DFT results

At the GGA-PBE level, Zn₄CuMgO₆ [P3m1, no. 156] (at p = 8 GPa) shows a cell volume per atom of 11.6 Å3/atom.
According to GGA-PBE, ordered Mg₀.₅Zn₀.₅SiN₂ [P2₁, no. 4] (-1.5% axial strain in the [001] direction) has a cell volume per atom of 10.6 Å3/atom.
Experimentally, AgTi (P4/mmm) has a volume of 17.17 Å³/atom (diffraction). According to GGA-PBE, AgTi [Pm3̄m, no. 221] has a cell volume per atom of 17.7 Å3/atom.
Experimentally, FeTi (Pm-3m) at ambient pressure has a volume of 13.18 Å³/atom (diffraction). At the EAM (force field) level, CsCl-type FeTi (at p = 4 GPa) shows a cell volume per atom of 13.7 Å3/atom.
At the PET-MAD-S 1.6 (machine-learned potential) level, GaBPSb [P3m1, no. 156] shows a cell volume per atom of 19.2 Å3/atom.
According to r2SCAN meta-GGA, AlGa₂PAs₂ [I4̄m2, no. 119] ((001)-plane biaxial strain: +1%) has a cell volume per atom of 22.3 Å3/atom.
At the SevenNet-l3i5 (machine-learned potential) level, Si₂HfCN₂ [P3m1, no. 156] shows a cell volume per atom of 11.0 Å3/atom.
According to r2SCAN meta-GGA, PtTiSi₂ [Pmma, no. 51] has a cell volume per atom of 14.8 Å3/atom.
When unstrained HfCl4 (P2/c) is measured, the volume is 27.35 Å³/atom (diffraction). According to PBE+D3(BJ), HfCl4 [P2/c] (-1% uniaxial strain along [100]) has a cell volume per atom of 27.2 Å3/atom.
According to PET-OMAD-S+D3(BJ) (machine-learned potential), ordered In₀.₅Al₀.₅P₀.₅Sb₀.₅ [Pmm2, no. 25] has a cell volume per atom of 26.1 Å3/atom.
As measured, unstrained InAs (F-43m) has a volume of 27.79 Å³/atom (diffraction). At the GFN1-xTB (tight binding) level, wurtzite InAs ((0001)-plane biaxial strain: +3%) shows a cell volume per atom of 29.1 Å3/atom.
According to PET-OMat-S (machine-learned potential), Mo₂WTaP₄ [Pmm2, no. 25] has a cell volume per atom of 14.9 Å3/atom.
According to GGA-PBE, GaCuSeTe [Cc, no. 9] ((100)-plane biaxial strain: -1%) has a cell volume per atom of 25.1 Å3/atom.
According to GGA-PBEsol, ordered Hf₀.₅Ti₀.₅Ge [Pmma, no. 51] ((001)-plane biaxial strain: +1%) has a cell volume per atom of 17.1 Å3/atom.
According to GGA-PBE, Co2PtNiSi4 [Pm] (at 6 GPa) has a cell volume per atom of 12.4 Å3/atom.
At the vdW-DF-C09 level, CdZnO2 [P4/mmm] shows a cell volume per atom of 11.9 Å3/atom.
At the GGA-PBEsol level, wurtzite GaSb [P63mc] shows a cell volume per atom of 28.6 Å3/atom.
At the MACE-MPA-0 (machine-learned potential) level, ordered Ta₀.₅Nb₀.₅Co₃ [P4/mmm, no. 123] (+2.4% axial strain in the [001] direction) shows a cell volume per atom of 12.3 Å3/atom.
According to DFT-LDA, ScBe₅ [P6/mmm, no. 191] ((0001)-plane biaxial strain: -0.5%) has a cell volume per atom of 9.8 Å3/atom.
At the GGA-PBEsol level, Al₂Mg₃N₄ [C2/c, no. 15] shows a cell volume per atom of 10.8 Å3/atom.
At the GGA-PBEsol level, Si2COS [Cc] (-0.8% uniaxial strain along [010]) shows a cell volume per atom of 15.6 Å3/atom.
According to PBE+D3(BJ), ordered W₀.₅Mo₀.₅Se₂ [P6̄m2, no. 187] ((0001)-plane biaxial strain: +1.5%) has a cell volume per atom of 20.2 Å3/atom.
According to r2SCAN meta-GGA, Pb2ScTaO6 [P4/mmm] (at 8 GPa) has a cell volume per atom of 12.9 Å3/atom.
In the lab, unstrained GeTe (Fm-3m) shows a volume of 26.81 Å³/atom (diffraction). According to GGA-PBE, α-GeTe ((112̄0)-plane biaxial strain: +1.6%) has a cell volume per atom of 28.9 Å3/atom.
At the GGA-PBEsol level, ordered ZrGe₀.₅Si₀.₅O₄ [P3, no. 143] (-0.75% axial strain in the [112̄0] direction) shows a cell volume per atom of 23.9 Å3/atom.
At the AM05 level, ordered Ga₀.₂₅Al₀.₇₅Sb₀.₅As₀.₅ [R3m, no. 160] shows a cell volume per atom of 26.2 Å3/atom.
At the MACE-MPA-0 (machine-learned potential) level, ZrHfSrPbO₆ [F4̄3m, no. 216] shows a cell volume per atom of 14.6 Å3/atom.
At the GGA-PBEsol level, vacancy-ordered double perovskite MoRb₂Cl₆ shows a cell volume per atom of 26.9 Å3/atom.
Measurements on WO3 (P21/c) find a volume of 13.22 Å³/atom (diffraction). According to AM05, WO3 [Pm-3m] has a cell volume per atom of 13.9 Å3/atom.
According to GGA-PBE, ordered Zr₀.₅Ti₄.₅Ge₃ [Amm2, no. 38] ((010)-plane biaxial strain: +0.8%) has a cell volume per atom of 16.8 Å3/atom.
According to GGA-PBE, V₄Mn₃MgO₁₂ [Im3̄, no. 204] has a cell volume per atom of 10.1 Å3/atom.
Experiment gives unstrained Nb5N6 (P63/mcm) a volume of 11.02 Å³/atom (diffraction). At the DFT-LDA level, Nb₅N₆ [P6₃/mcm, no. 193] ((112̄0)-plane biaxial strain: +1.5%) shows a cell volume per atom of 10.9 Å3/atom.